First-principles data

| Formula | Symmetry | Functional | Result | experiment |
|---|---|---|---|---|
| VC<sub>10</sub>O<sub>6</sub>N<sub>3</sub>H<sub>8</sub> | #5 | r2SCAN+rVV10 | n-type DOS effective mass 8.3 m0; N<sub>c</sub> at 300 K 6e+20 per cm³; CB1–CB2 separation 0.42 eV; hole mass 6.3 m0; density-of-states mass m<sub>d</sub>* for holes 8.2 m0; effective DOS N<sub>v</sub> (T = 300 K) 5.9e+20 per cm³ | - |
| Rh<sub>2</sub>LaAsP | #129 | r2SCAN | mean energy of the filled arsenic 4s states measured from the Fermi level -11.75 eV; number of electrons in occupied 4p states per As atom 3.3; mean energy of the filled arsenic 4p states measured from the Fermi level -4.35 eV; number of electrons in occupied 3p states per P atom 3.5; mean energy of the filled phosphorus 3p states measured from the Fermi level -4.49 eV | - |
| AuMnTe<sub>2</sub> | #166 | r2SCAN+rVV10 | unsigned on-site spin magnetic moment (Mn, w/ SOC) 4.07 Bohr magnetons | - |
| La2CuGe3 | Pmm2 | r2SCAN | mean Bader atomic volume of lanthanum 23.3 Å3; mean Bader atomic volume of copper 18.4 Å3; mean Bader atomic volume of germanium 23.7 Å3 | - |
| Y3Al4Ge2 | C2/m | r2SCAN | spectral extent of optical hyperbolicity 0.00 eV; interband ε<sub>2</sub> averaged over 800–2500 nm 23 | - |
| HfTl<sub>2</sub>I<sub>5</sub>Cl | #107 | r2SCAN+rVV10 | principal EFG component V<sub>zz</sub> at the Tl site 1.87 ×10²¹ V/m²; asymmetry parameter η of the Tl EFG tensor 0.21; principal EFG component V<sub>zz</sub> at the Hf site -17.7 ×10²¹ V/m²; asymmetry parameter η of the Hf EFG tensor 0.00; unsigned quadrupole coupling constant (QCC) of Hf 1440 MHz; highest-frequency Hf NQR line 308 MHz | - |
| Tc<sub>2</sub>GdP<sub>2</sub> | #139 | r2SCAN | L* 73; CIE 1976 a* coordinate -1; CIELAB yellow-blue coordinate b* 5; CIE 1976 a,b chroma 5 | - |
| Al<sub>2</sub>CuNi<sub>2</sub> | #15 | r2SCAN | number of electrons in occupied 3d states per Ni atom 8.9; mean energy of the filled nickel 3d states measured from the Fermi level -2.02 eV; number of electrons in occupied 3d states per Cu atom 9.7; mean energy of the filled copper 3d states measured from the Fermi level -3.71 eV; number of electrons in occupied 3p states per Al atom 2.5; mean energy of the filled aluminum 3p states measured from the Fermi level -4.33 eV | - |
| C<sub>8</sub>H<sub>13</sub>NO<sub>2</sub> | #4 | r2SCAN+rVV10 | elastic tensor component C<sub>46</sub> -2.7 GPa | - |
| V6PtAl | Pm-3 | r2SCAN | unsigned on-site spin magnetic moment (V, w/ SOC) 0.10 Bohr magnetons | - |
| Pa<sub>8</sub>LiS<sub>17</sub> | #12 | HSE06 | theoretical energy gap 0.33 eV | - |
| CuLa<sub>2</sub>SbS<sub>5</sub> | #36 | HSE06 | theoretical energy gap 1.10 eV | CuLa2SbS5 (Ima2): band gap = 2.06 eV |
| Ga<sub>4</sub>AgSr | #63 | r2SCAN | spectral extent of optical hyperbolicity 0.00 eV; interband ε<sub>2</sub> averaged over 800–2500 nm 74 | - |
| HfTa4Nb3 | P4/mmm | r2SCAN | principal EFG component V<sub>zz</sub> at the Hf site -2.29 ×10²¹ V/m²; asymmetry parameter η of the Hf EFG tensor 0.00; unsigned quadrupole coupling constant (QCC) of Hf 186 MHz; highest-frequency Hf NQR line 39.9 MHz; principal EFG component V<sub>zz</sub> at the Ta site -5.05 ×10²¹ V/m²; asymmetry parameter η of the Ta EFG tensor 0.40 | - |
| C<sub>8</sub>H<sub>8</sub>Ag<sub>2</sub>N<sub>6</sub>O<sub>11</sub>Zn | #2 | r2SCAN+rVV10 | in-plane conduction-band effective mass 36 m0; n-type DOS effective mass 8.0 m0; N<sub>c</sub> at 300 K 5.7e+20 per cm³; CB1–CB2 separation 0.09 eV; hole mass 19 m0; effective mass of holes within the layers 19 m0 | - |
| Sn<sub>4</sub>Ag<sub>3</sub>PdBa<sub>2</sub> | #115 | r2SCAN | unsigned quadrupole coupling constant (QCC) of Pd 43.8 MHz; highest-frequency Pd NQR line 13.2 MHz | - |
| BaCo<sub>3</sub>V<sub>2</sub>O<sub>10</sub>H<sub>2</sub> | #166 | HSE06 | theoretical smallest direct gap 3.83 eV | - |
| NiMnP<sub>6</sub> | #12 | r2SCAN | plasma frequency 1.75 eV; root-mean-square Fermi velocity 3.05 ×10⁵ m/s; λ × ρ<sub>0</sub> 55.1 ×10⁻¹⁶ Ω m²; lowest Drude plasma frequency 1.54 eV; maximum plasma frequency 1.92 eV; product of bulk resistivity and mean free path (ρ<sub>0λ</sub>) along the optimal axis 48.3 ×10⁻¹⁶ Ω m² | - |
| Tl2Cu2TeO6 | C2/m | r2SCAN | V/N 15.2 Å3/atom | - |
| Au<sub>5</sub>Ge<sub>2</sub>Sb<sub>2</sub> | #12 | r2SCAN | heat of formation 0.07 eV/atom | - |
| Al<sub>2</sub>Zr<sub>9</sub>Hf | #123 | r2SCAN | elastic tensor component C<sub>11</sub> 132 GPa; elastic tensor component C<sub>12</sub> 76.1 GPa; elastic tensor component C<sub>13</sub> 78.1 GPa; elastic tensor component C<sub>33</sub> 145 GPa; elastic tensor component C<sub>44</sub> 65.7 GPa; elastic tensor component C<sub>66</sub> 73.7 GPa | - |
| CuPdNb<sub>3</sub> | #107 | r2SCAN | bare conduction-electron plasma energy E<sub>p</sub> 4.39 eV; lowest unscreened intraband plasma energy over electric-field directions 3.40 eV; lowest plasmon frequency 11.58 eV; absorptance averaged over the solar spectrum in the opaque limit 38 %; daylight transmittance of a 10 nm film 14 %; spectral extent of optical hyperbolicity 0.00 eV | - |
| BeMgSi<sub>2</sub>P<sub>4</sub> | #82 | r2SCAN | elastic tensor component C<sub>11</sub> 137 GPa; elastic tensor component C<sub>12</sub> 59.2 GPa; elastic tensor component C<sub>13</sub> 65.8 GPa; elastic tensor component C<sub>33</sub> 137 GPa; elastic tensor component C<sub>44</sub> 66.8 GPa; elastic tensor component C<sub>66</sub> 61.8 GPa | - |
| CsCeIn2Br6 | R3 | r2SCAN+U | heat of formation -1.59 eV/atom | - |